B2 RuGa, at 6 GPa by GGA-PBEsol → volume 13.0 Å³ per atom [experiment: RuGa (Pm-3m) at ambient pressure: volume = 13.64 Å³/atom (diffraction)]
HfTiN$_{2}$ [P$\bar{6}$m2] by PET-OMAD-S (machine-learned potential) → volume 10.3 Å³ per atom
vanadium metal (V) [Im$\bar{3}$m] by GGA-PBEsol → bulk modulus 197 GPa [experiment: bulk modulus = 155 GPa (bcc, single crystal, 300 K, adiabatic)]
wurtzite MgSe [P63mc] by GW (G₀W₀@PBE) → calculated band gap 4.08 eV [experiment: MgSe (zincblende, F-43m): band gap = 4.0 eV]
TiVC$_{2}$ [P4/mmm], on the lattice of TiNbC2 by DFT-LDA → calculated band gap 0.00 eV
alpha-lithium aluminium oxide [R$\bar{3}$m], -0.8% biaxial strain in the (11-20) plane by GGA-PBEsol → mean electron effective mass 0.52 electron masses
ZrPtGe [F-43m] by SevenNet-l3i5 (machine-learned potential) (remark: without LO-TO splitting) → highest zone-center phonon frequency 189 cm⁻¹
Nb$_{2}$CSi [P$\bar{6}$m2] by PET-OMAD-S (machine-learned potential) (remark: without LO-TO splitting) → highest zone-center phonon frequency 610 cm⁻¹
AlWC2 [P-6m2] by r2SCAN meta-GGA → calculated band gap 0.00 eV
RuCu$_{2}$Al [F$\bar{4}$3m] by GGA-PBEsol → calculated band gap 0.00 eV
nickel disilicide (NiSi$_{2}$) [Fm$\bar{3}$m] by GFN1-xTB (tight binding) → volume 15.0 Å³ per atom [experiment: volume = 13.17 Å³/atom (diffraction)]
TiAgAl2 [P4/mmm] by MACE-MPA-0 (machine-learned potential) → formation energy -0.30 eV per atom